First-principles data

DFT-r2SCAN gives YCoGa3Ge (space group I4mm) a shear modulus G of 56.7 GPa and a modulus of elasticity of 142 GPa.
DFT-PBE gives MnP-type ruthenium monophosphide a shear modulus G of 84 GPa and a modulus of elasticity of 222 GPa.
r2SCAN+rVV10 predicts that ScSeBr (space group No. 59) has a density of 4.23 g/cc, an energy relative to the most stable decomposition products of 2 meV per atom and an energy of cohesion of 4.76 eV atom⁻¹.
DFT-r2SCAN gives U2BC (space group P21/m) (no spin) a mean atomic volume of 14 Å3/atom.
DFT-r2SCAN predicts that Sb6O13 (space group No. 8) has a magnetic moment per atom of 0.0 μB per atom.
r2SCAN+rVV10 predicts that lithium holmium fluoride (space group No. 125) has a ΔHf of -4.1 eV atom⁻¹.
DFT-r2SCAN gives Cs2NiO2 (space group I4/mmm) a density of 4.50 g/cc, an energy relative to the most stable decomposition products of -52 meV per atom and an energy of cohesion of 3.64 eV atom⁻¹.
DFT-HSE06 predicts that tetragonal sodium thiophosphate (space group No. 114) has a calculated band-gap energy of 3.3 eV. As measured, Na3PS4 (P-421c) has a band gap of 4.05 eV (powder, UV-vis diffuse reflectance).
DFT-PBE predicts that Cs5GdS4 (space group P21212) has a highest magnetic moment on any atom of 6.90 μ_B, a Js of 0.18 T and an energy gain of the FM state over the most stable alternative spin configuration of 0.0 meV per magnetic atom.
a study of an altermagnet's splitting in HSE06 (with r2SCAN+U+rVV10's k-mesh correction) predicts that MgMn2Cl6 (space group No. 58) has a mean altermagnetic spin-splitting energy calculated with the HSE06 hybrid functional of 0.079 eV.
r2SCAN fit to orders, Monte Carlo predicts that Ni2Mn3O8 (space group No. 12) (transition: Curie) has a TC (energy-mapping method) of 296 K.
DFT-r2SCAN gives Li6NpO6 (space group R-3m) (remark: the magnetic order is undecided) a magnetic moment per atom of 0.0 μB per atom.
r2SCAN+U predicts that Fe2O(PO4) (space group No. 15) has a highest magnetic moment on any atom of 3.93 μ_B, a Js of 0.00 T and an energy gain of the FM state over the most stable alternative spin configuration of -58 meV per magnetic atom. Experiment gives Fe2O(PO4) (Pnma) an ordered moment of 4.22 μB (for Fe, the larger of two iron sites, at 12.1 K).
r2SCAN+rVV10 gives K2Ru3BeP4 (space group No. 21) a magnetic moment per atom of 0.0 μB per atom.
DFT-HSE06 gives Al3PS3 (space group No. 7) a calculated Eg (direct) of 3.00 eV.
DFT-r2SCAN gives Mg3Ni2Sb (space group No. 227) a ΔHf of -0.3 eV atom⁻¹.
r2SCAN+rVV10 predicts that GeIBr2 (space group No. 12) has a calculated Eg (direct) of 2.56 eV.
DFT-r2SCAN gives Cs2Na2IrO4 (space group No. 12) a mean atomic volume of 18 Å3/atom.
HSE06+D3 predicts that BeGeF4 (space group No. 146) has a mean atomic volume of 17 Å3/atom.
r2SCAN+D4 predicts that TaTeSe (space group Pmma) has a calculated band-gap energy of 0.0 eV.
vdW-DF3-opt2 predicts that Ca4ScSbSe4 (space group No. 87) has a ΔHf of -1.8 eV atom⁻¹.
r2SCAN+U predicts that MnFeO4 (space group No. 82) has a density of 2.79 g/cc and an energy relative to the most stable decomposition products of 299 meV per atom.
DFT-r2SCAN predicts that V2Mn2Fe (space group No. 129) has a magnetic moment per atom of 0.9 μB per atom.
DFT-PBE gives Li2BaZnSbAs (space group C2/m) a ΔHf of -0.7 eV atom⁻¹.
DFT-PBEsol gives LiMgAs (space group No. 216) a mean atomic volume of 19 Å3/atom.
DFT-r2SCAN gives YbH3 (space group Fm-3m) a calculated band-gap energy of 0.0 eV.
DFT-r2SCAN gives Hf3TaB4 (space group No. 25) a mean atomic volume of 12 Å3/atom.
DFT-HSE06 gives LiFeSe2 (space group No. 122) a mean atomic volume of 23 Å3/atom.
r2SCAN+U+rVV10 predicts that K2NiF4-type K2FeF4 has a highest magnetic moment on any atom of 3.44 μ_B, a Js of 0.00 T and an energy gain of the FM state over the most stable alternative spin configuration of -30 meV per magnetic atom.
DFT-r2SCAN gives RbCoS2 (space group No. 15) a magnetic moment per atom of 0.1 μB per atom.
r2SCAN+rVV10 gives LiTiF5 (space group No. 85) a magnetic moment per atom of 0.0 μB per atom.
HSE06, on r2SCAN's cells predicts that La3Au3Sb4 (space group No. 220) has a rate of change of the HSE06 band gap with pressure of -0.3 meV per GPa and a dE_g/d(ln V) (HSE06) of 0.02 eV.